r²SCAN predicts that the (112) surface of ZrCu2Al5 (space group I4/mmm) has a surface energy γ of 1.4 J/m^2.

RPBE predicts that the SrAuP(101̄2) surface (space group P6₃/mmc) has an E_ads(C) from RPBE of 3.93 eV.

r²SCAN predicts that the Ag₃SiTe₄(110) surface (space group I4̄2m) has a surface energy γ of 0.3 J/m^2.

r²SCAN+rVV10 gives Ge₂SiSe₆ (space group C2/c) a ρ_calc of 4.48 g/cm3, a signed distance to the hull of all other phases (positive above) of 51 meV atom⁻¹ and a cohesive energy (E_coh) of 3.56 eV per atom.

r²SCAN gives MgNi₂₇Si₂₆ (space group Pm3̄m) a ρ_calc of 6.54 g/cm3, a signed distance to the hull of all other phases (positive above) of 215 meV atom⁻¹, a cohesive energy (E_coh) of 4.87 eV per atom and a DOS at EF of 0.22 per eV per atom.

PET-MAD, on structures that it relaxed and DFT didn't predicts that the MnCo₅Ga₄(112̄0) surface (space group R3̄m) (remark: on (11−20), next to Co and Mn) has a dissociative adsorption energy of N₂ with fragments on neighboring sites, relaxed and evaluated with a machine-learned potential of -2.86 eV.

r²SCAN predicts that the LiSc₂GaO(001) surface (space group P4/mmm) has a surface energy γ of 1.4 J/m^2.

r²SCAN+rVV10 gives ilmenite NaNbO₃ a cell volume per atom of 13 Å³/atom. Experiment gives NaNbO3 (R-3) a volume of 12.83 Å³/atom (diffraction).

r²SCAN+U predicts that La₄MgMo₂O₁₂ (space group R3̄) has a cell volume per atom of 13 Å³/atom.

the study of a defect (r²SCAN+rVV10, against HSE06's band edges) predicts that interstitial Cu in Sc2TeS2 (space group Immm) has a ΔEf of the defect at midgap under optimal growth conditions for its formation of 0.00 eV and a midgap interstitial formation energy E_form relative to the elemental phase of 0.00 eV.

rev-vdW-DF2 predicts that ZrNbSe₄ (space group P2/m) has a cell volume per atom of 23 Å³/atom.

r²SCAN predicts that Zr3BiN (space group Pm-3m) has a magnetic moment of 0.5 μB per atom.

r²SCAN+rVV10 gives the (103) surface of ThWSi2 (space group Pnma) a surface energy γ of 2.0 J/m^2.

r²SCAN predicts that an interstitial Ni atom in YSi₃ (space group I4/mmm) has a binding energy (BE) of one additional Ni atom of 1.06 eV, a volume change on inserting one Ni atom of 7.5 Å3 and a change in total magnetic moment of the cell on adding one Ni atom of 0.00 Bohr magnetons.

r²SCAN+U gives MgFe₂Ti₂Sn(PO₄)₆ (space group R3) (gap: HSE06, wavelength: 589, thickness: 500) a calculated Kane parameter Ep for the transition across the lowest direct bandgap of 0.06 eV.

r²SCAN+rVV10 predicts that InTe₅ (space group Cm) has a magnetic moment of 0.0 μB per atom.

r²SCAN gives Co₃Pt₇ (space group C2/m) a cell volume per atom of 14 Å³/atom.

r²SCAN predicts that the Fe₃CoAl₄(104) surface (space group P4/mmm) has a meta-GGA (r2SCAN) adsorption energy for *O of -1.51 eV, a meta-GGA (r2SCAN) adsorption energy for *C of 1.89 eV and a difference in adsorption energies (C minus O) at the r²SCAN level of 3.403 eV.

RPBE gives Zn₂InSb₅ (space group Cm) (face: (2 0 -1)) (remark: on (20−1)) a potential of zero charge (RPBE) of -0.85 V and a double-layer capacitance (RPBE) of 15.2 μF/cm².

r²SCAN predicts that Sr₂YNiPO₃ (space group P4/nmm) has a cell volume per atom of 17 Å³/atom.

the study of adsorption in HSE06 (starting from r²SCAN's structures) gives the (100) surface of LiGeBO4 (space group I-4) a HSE06 adsorption energy of OH of 1.13 eV.

G0W0 from r²SCAN predicts that Ba₂GeP₂ (space group P2₁/c) (start: r²SCAN) has a minimum direct gap from r²SCAN-based G₀W₀ of 1.33 eV and a lowest direct bandgap relative to the fundamental bandgap (one-shot GW from r2SCAN) of 0.24 eV.

r²SCAN gives HfTi₂AlN (space group Cmcm) a ΔHf of -1.1 eV per atom.

r²SCAN+rVV10 predicts that Hf2N2S (space group P-3m1) has a magnetic moment of 0.0 μB per atom.